Calculated properties

compound; space group; case; experiment; theory; remark; result
MgZn; R-3m; -; -; PBE; -; "electronic density of states near the Fermi level (within about 0.2 eV) 0.387 states/eV per atom; average Fermi velocity 11.43 10⁵ m/s; ΔE (vs. P63/mmc phase) 76.21 meV/atom"
Ge2Ni; Cmce, no. 64; -1% isotropic strain within the (001) plane; -; rVV10; -; electronic density of states near the Fermi level (within about 0.4 eV) 0.365 states/eV per atom
Mn3SSe2; C2/m; +4.5% biaxial strain in the (010) plane; -; PBEsol; -; "maximum distance from S to its first-shell neighbors 2.722 Å; perpendicular strain ε_⊥ along the (010) normal -3.055 %"
CuMnO3; R-3, no. 148; -; -; r²SCAN; -; theoretical band gap on the k-point mesh, which may exceed the true gap (0 if below 0.1 eV) 0.00 eV
B3 OZn; -; -; band gap 3.27 eV (zinc blende); LDA+U; -; theoretical E_gap 1.5 eV
Ir2NbO8Ti; Cmmm, no. 65; under an applied pressure of 12 GPa; -; PBE; -; theoretical E_gap 0.0 eV
HgI4Zn; -; sheet; -; HSE06@PBE; -; theoretical E_gap 1.9 eV
Hf2S6Zr; -; sheet, under an in-plane biaxial strain of -1%; -; rev-vdW-DF2; -; direction-averaged hole mass m_h (harmonic mean) 0.249 m₀
S4SnZr; P-3m1, no. 164; -; -; LDA; -; direction-averaged hole mass m_h (harmonic mean) 0.644 m₀
GeSi; P63/mmc, no. 194; -; -; SCAN; -; "electronic density of states near the Fermi level (within about 0.2 eV) 0.346 states/eV per atom; average Fermi velocity 11.63 10⁵ m/s"
A7 Sb; -; -1.5% (0001) biaxial strain, out-of-plane dimension fixed; -; SCAN; doubtful; electronic density of states near the Fermi level (within about 0.2 eV) 0.101 states/eV per atom
BiLuSb; C2, no. 5; -; -; rSCAN; doubtful: it includes the strain energy of another functional's geometry; formation energy per atom -0.6 eV atom⁻¹
CuPt-ordered InGaAs2; R3m; +2% biaxial strain in the (0001) plane, other dimensions held; -; PBE; -; "E_strain 8.266 meV/atom; average in-plane stress (tensile positive) 2.342 GPa"
GeN2Zn; R3m, no. 160; -1.6% isotropic strain within the (0001) plane; unstrained GeN2Zn (Pna21): volume 11.40 Å³/atom (diffraction); PET-OMAD-S (machine-learned potential); -; volume 11 A^3/atom
Bi2FeAlO6; R3; +0.75% uniaxial strain along [0001]; -; PBEsol; not the ground state; net spin moment 0.5 μ_B/atom
antiperovskite CMgNi3; -; -; -; PBE; -; "electronic density of states near the Fermi level (within about 0.2 eV) 0.882 states/eV per atom; shear modulus (VRH average) 58.03 GPa; Young's modulus E in the Hill approximation 156.7 GPa; C11 316.4 GPa; C12 103.3 GPa; C44 37.69 GPa"